With PBEsol, we obtain for α-Ga$_{2}$O$_{3}$ ((10-10)-plane biaxial strain: +1.2%) a mean electron mass of 0.22 m_e. Measurements on Ga2O3 (alpha (corundum, rhombohedral), R-3c) find an electron mass of 0.297 m_e (film, in the basal plane, infrared ellipsometry). Calculations on NbCo$_{4}$B$_{2}$ in Cmmm (non-spin-polarized) with PBEsol yield a lattice constant a of 3.356 Å, a lattice constant b of 11.89 Å, a lattice constant c of 3.358 Å, a density of 8.681 g/cm³ and a mean distance to the nearest neighbour of 2.054 Å. Calculations on TaSe2 in R-3m with rVV10 yield an elastic constant C33 of 54.29 GPa, an elastic constant C44 of 8.77 GPa and a Poisson's ratio (Hill average) of 0.269. Calculations on GaBNSb in Cmm2 with rVV10 yield a density of 4.775 g/cm³, a mean distance to the nearest neighbour of 1.760 Å, a lattice constant a of 3.625 Å, a lattice constant b of 6.757 Å, a lattice constant c of 6.142 Å and a mean distance from the Sb site to its 2 nearest neighbours of 2.214 Å. Calculations on CdPtAu$_{6}$ in I4/mmm with r²SCAN+rVV10 yield a density of states within about 0.2 eV of the Fermi level of 0.299 states/eV per atom. Calculations on VMn$_{2}$GaO$_{6}$ in R3 ((0001)-plane biaxial strain: +0.8%) with PBEsol yield a volume of 10.0 Å³/atom. With PBEsol, we obtain for Zn$_{3}$In$_{2}$Se$_{6}$ in R3 (under uniaxial strain of +1.5% in the [11-20] direction) a hole mass (harmonic mean over directions) of 0.286 m_e, an energy relative to the unstrained cell of 0.953 meV/atom and a uniaxial stress, positive in tension of 0.869 GPa. With PET-OMat-S (machine-learned potential), we obtain for HfRh$_{5}$Ni$_{2}$ in I4/mmm an elastic constant C44 of 139.6 GPa, a Poisson's ratio (Hill average) of 0.298, a longitudinal speed of sound in a polycrystal of 5.332 km/s, a transverse speed of sound in a polycrystal of 2.861 km/s and an elastic Debye temperature of 395.0 K. With PBEsol, we obtain for CuHgAlTe$_{3}$ in Cm an energy of formation of -0.23 eV/atom. With HSE06@PBE, we obtain for Li$_{2}$SiO$_{3}$ in Cmc2$_{1}$ a calculated smallest direct gap of 7.408 eV. Calculations on Mn$_{2}$CuAu$_{3}$ in Cmmm ([001]–[100] shear strain: +2.4%) with PBEsol yield a density of states within about 0.4 eV of the Fermi level of 0.606 states/eV per atom, a largest spin moment on one atom of 3.787 μB, an energy relative to the unstrained cell of 2.144 meV/atom and a shear stress of 1.907 GPa. Calculations on AlB2-type TaB$_{2}$ with r²SCAN yield a reflectance at 589 nm of 69.28 %, a refractive index at 589 nm of 2.089, an extinction coefficient at 589 nm of 4.202, a refractive index at 193 nm of 2.210 and an extinction coefficient at 193 nm of 2.047. With B3LYP, we obtain for InAl$_{3}$BP$_{5}$ in R3m a calculated band gap of 1.52 eV. With r²SCAN, we obtain for Pt$_{7}$Pb in Fm-3m (+2% biaxial strain parallel to (110), zero out-of-plane strain) (remark: doubtful: the average over energy may be far from the value at the Fermi level itself, and can even change the other way) a density of states within about 0.2 eV of the Fermi level of 1.167 states/eV per atom. With r²SCAN, we obtain for Zr$_{2}$GeC MAX phase in P6$_{3}$/mmc ((0001)-plane biaxial strain: +1.5%) a strain normal to the (0001) plane of -1.079 %. Calculations on CaPbTi$_{2}$O$_{6}$ in P4mm with PBEsol yield a calculated band gap of 1.96 eV.